DFT results

## In4N3P (Cc)
hybrid DFT (HSE06) results
calculated bandgap energy: 0.00 eV

## monoclinic Li₂N₂C₂SO (Pm, #6)
HSE06+D3(BJ) results
calculated bandgap energy: 5.32 eV

## orthorhombic cadmium diphosphide
HSE12 results
calculated bandgap energy: 2.37 eV
lab value: CdP2 (phase not stated): band gap 2.02 eV

## BeAs2 (C2/c), +0.8% biaxial strain in the (001) plane
hybrid DFT (HSE06) results
calculated bandgap energy: 1.05 eV

## C4H10Cl2N10Zn (C2/c), at 12 GPa
DFT (r2SCAN) results
calculated bandgap energy: 4.58 eV

## In3Al5As3Sb5 (R3m), on the lattice of Ga3Al5As3Sb5
hybrid DFT (HSE06) results
calculated bandgap energy: 0.58 eV

## orthorhombic AgAuGa₂S₄ (P222₁, #17)
DFT (r2SCAN) results
calculated bandgap energy: 0.88 eV

## C14H10N4S4 (C2/m), -3.6% uniaxial strain along [001], other dimensions held
HSE06+D3(BJ) results
calculated bandgap energy: 0.00 eV

## RhPdO2 (R-3m)
LAK results
calculated bandgap energy: 0.00 eV
lab value: band gap 0 eV (metallic, no gap)

## D019 WCo3 (P63/mmc)
hybrid DFT (HSE06) results
calculated bandgap energy: 0.00 eV

## Zr2Co6B (Fm-3m)
DFT-PBEsol results
calculated bandgap energy: 0.00 eV

## Y4SnSiS2 (I-4m2)
DFT (r2SCAN) results
calculated bandgap energy: 0.00 eV